NaHg2 (P6/mmm), (11-20) facet, 10.3 Å slab
functional: r2SCAN+D4+SOC
remark: doubtful: it includes the strain energy of another functional's geometry
surface formation energy: 0.57 J m⁻²

α-SnSe (Pnma), two-dimensional (2D) nanosheet, 1L
functional: optB88-vdW
electron affinity (EA): 3.52 eV
measured: SnSe (orthorhombic (GeS-type, Pnma)): electron affinity 4.03 eV ((100) face, photoemission plus optical absorption)